Task: estimate the r2SCAN meta-GGA result for Pd2PtS [Cmcm].
Answer: volume 16 Å³/atom

Q: What does r²SCAN+rVV10 give for Cs$_4$RbTh$_{10}$Ga$_{24}$ [Pmm2]?
A: The volume is 29 Å³/atom.

Task: estimate the r2SCAN meta-GGA result for the (21-31) surface of Pb4PtIr3O14 [R-3m].
Answer: surface energy 1.1 J/m2

Q: What does r2SCAN meta-GGA give for ThAsS [P4/nmm]?
A: The shear modulus is 52 GPa and the Young's modulus is 134 GPa.

Q: What does r2SCAN meta-GGA give for NaHf$_2$Ta$_2$Al$_{13}$Si [P4/nmm]?
A: The mean surface energy of the equilibrium shape is 0.60 J/m², the share of the equilibrium shape on its main form of face is 75 %, the flatness of the equilibrium shape is 5.68, the elongation of the equilibrium shape is 1, the sphericity of the equilibrium shape is 0.58 and the formation energy of a 5 nm particle is -0.219 eV per atom.

Q: What does r2SCAN meta-GGA give for kagome iron monostannide(20$\bar{2}$1) surface [P6/mmm]?
A: The surface energy is 1.1 J/m2.

Task: estimate the r2SCAN meta-GGA result for LuSc$_{22}$MoSe$_{24}$S$_{24}$ [P1].
Answer: energy of formation -1.6 eV/atom

Task: estimate the GGA-PBEsol result for HfCu$_6$Ga$_4$Al$_2$ [Immm].
Answer: density 8.35 g/cm³ and states at Fermi level 0.28 per eV per atom

Task: estimate the r²SCAN+rVV10 result for RhPd$_3$Bi$_8$(11$\bar{2}$3) surface [R$\bar{3}$].
Answer: surface energy 0.8 J/m2

Q: What does r²SCAN+rVV10 give for GeS [Pbcn]?
A: The net moment is 0.0 μB/atom.

Q: What does r2SCAN meta-GGA give for MoCrAl$_4$ [F222]?
A: The largest atomic moment is 2.98 μB, the magnetisation is 0.00 T, the size of the spin polarisation at Fermi level is 0.00 % and the lead of parallel spins over the best other order is -107 meV per magnetic atom.

Measurements on CaWO4 (I41/a) find a volume of 13.04 Å³/atom (298 K, diffraction).
Task: estimate the r2SCAN meta-GGA result for CaWO4 [P2/c].
Answer: volume 13 Å³/atom